| formula | space group | case | functional | remark | result | measured |
|---|---|---|---|---|---|---|
| wurtzite GaN | P63mc | +1.5% biaxial strain in the (0001) plane | DFT (PBEsol) | - | volume per atom 11.6 Å3/atom | unstrained GaN (P63mc): volume 11.52 Å³/atom (diffraction) |
| RbSe2 | I4/mmm | - | DFT (PBEsol) | - | density 4.135 g/cm^3; mean nearest-neighbor separation 2.631 Å; length of lattice vector a 4.682 Å; lattice parameter c 8.917 Å; mean distance between the Se site and its first-shell neighbors 2.290 Å | - |
| AuCd-type MoPt | - | - | PET-OMAD-S (machine-learned potential) | - | Hill shear modulus 141.7 GPa; E_VRH 365.2 GPa; isotropic Poisson ratio (VRH) 0.288; vL (polycrystal) 5.414 km/s; aggregate shear-wave velocity VS 2.952 km/s; Debye temperature ΘD from the average sound velocity 398.7 K | - |
| AlBAs2 | R3m, rhombohedral | under an applied pressure of 20 GPa | DFT (PBEsol) | - | volume per atom 15.3 Å3/atom | - |
| ordered Ga0.5Al0.5P | P3m1, trigonal | +1% isotropic strain within the (0001) plane | PET-OMat-S+D3(BJ) (machine-learned potential) | - | total energy per atom referenced to zero strain 2.427 meV atom⁻¹; average in-plane normal stress (+ tensile, − compressive) 1.882 GPa | - |
| AgAl | P-3m1, trigonal | - | SCAN | - | avg. Fermi velocity vF 8.465 10⁵ m/s | - |
| CoOsAl2 | P4/mmm, tetragonal | - | DFT (PBEsol) | - | volume per atom 12.5 Å3/atom | - |
| lanthanum oxyselenide | P-3m1, trigonal | - | PET-OMAD-S (machine-learned potential) | - | volume per atom 20.4 Å3/atom | volume 20.44 Å³/atom (diffraction) |
| NiAgIr2 | P4/mmm | - | r2SCAN meta-GGA | - | density of states within about 0.2 eV of the Fermi energy 1.351 states/eV per atom; Hill shear modulus 87.92 GPa; E_VRH 235.8 GPa; elastic stiffness c11 363.0 GPa; elastic stiffness c12 214.2 GPa; elastic stiffness c13 200.2 GPa | - |
| ordered Mg0.5Zn0.5Se | R-3m, rhombohedral | ε_[0001] = -1.2%, uniaxial | DFT (PBEsol) | - | length of lattice vector a 3.804 Å; lattice parameter c 18.36 Å; density 5.360 g/cm^3; mean nearest-neighbor separation 2.659 Å; min. Mg–1NN distance 2.714 Å; longest Mg bond length in the first coordination shell 2.714 Å | - |
| HgF2 | Fm-3m | - | DFT (PBE) | - | lowest Γ-point phonon frequency excluding acoustic modes (imaginary reported as negative) 171.6 cm^-1 | - |
| rock-salt silver monochloride | Fm-3m, cubic | NaCl-type starting structure | WC | - | volume per atom 20.5 Å3/atom | volume 21.33 Å³/atom (diffraction) |
| LiIrIn2 | Fm-3m, cubic | - | DFT (PBEsol) | - | density 10.63 g/cm^3; mean nearest-neighbor separation 2.791 Å; length of lattice vector a 6.447 Å; average distance from the In site to its 8 nearest neighbors 2.791 Å | a = 6.464 Å (diffraction) |
| In3NP2 | P3m1, trigonal | - | DFT (PBEsol) | - | enthalpy of formation 0.01 eV atom⁻¹ | - |
| wurtzite ZnO | P63mc | +3.6% biaxial strain in the (0001) plane | DFT (PBEsol) | - | volume per atom 12.2 Å3/atom | unstrained ZnO (P63mc): volume 11.90 Å³/atom (298 K, diffraction) |
| GaAlSb2 | I-42d | - | DFT (PBEsol) | - | volume per atom 29.0 Å3/atom | - |
| TaW2Mo | Pmmm, orthorhombic | - | DFT (PBE) | without LO-TO splitting | highest optical phonon frequency at Γ 247 cm^-1 | - |
| CsCl-type YCu | - | - | DFT-LDA | - | volume per atom 19.3 Å3/atom | - |
| CsCl-type MgSc | - | - | r2SCAN meta-GGA | - | electron-phonon resistivity at 300 K 21.9 uOhm cm | - |
| BSb | Fmm2 | - | HSE06 hybrid DFT | - | calculated bandgap energy 0.00 eV | - |
| rutile rhodium(IV) oxide | - | - | MACE-MPA-0 (machine-learned potential) | - | lowest Γ-point phonon frequency excluding acoustic modes (imaginary reported as negative) 102.9 cm^-1 | - |
| antifluorite dipotassium telluride | - | - | GLLB-SC | - | calculated lowest direct band-gap energy E_dir 5.421 eV | - |
| MgZn2Se3 | I-4m2, tetragonal | - | DFT (PBEsol) | - | volume per atom 23.6 Å3/atom | - |
| rock-salt BaSe | Fm-3m | - | DFT (PBEsol) | - | isotropic Poisson ratio (VRH) 0.263; vL (polycrystal) 3.731 km/s; aggregate shear-wave velocity VS 2.117 km/s; Debye temperature ΘD from the average sound velocity 213.7 K | - |